Task: estimate the HSE06 result for a N₂TiW(112̄0) slab (space group P3m1) (7.6 Å slab).
Answer: work function 3.76 eV

Q: What does r2SCAN give for a BaO₃Sn(112̄0) slab (space group R3̄) (11.4 Å slab)?
A: The calculated smallest direct gap is 3.187 eV.
When bulk BaO3Sn (cubic perovskite, Pm-3m) is measured, the smallest direct gap is 3.1 eV (single crystal, optical transmission).

Task: estimate the PBEsol result for an AsC₂GaMn₄(112̄0) slab (space group P6̄m2) (4.4 Å slab).
Answer: mean distance to the nearest neighbour 2.033 Å, distance between the film's outermost nuclei 3.785 Å and shortest distance between two atoms 1.845 Å

Task: estimate the LDA result for S-site I (site 1 of 2) in As₃S₄Sc₈Se (space group R3̄m) (1/8 substitution) (remark: doubtful: it includes the strain energy of another functional's geometry).
Answer: substitution energy 3.11 eV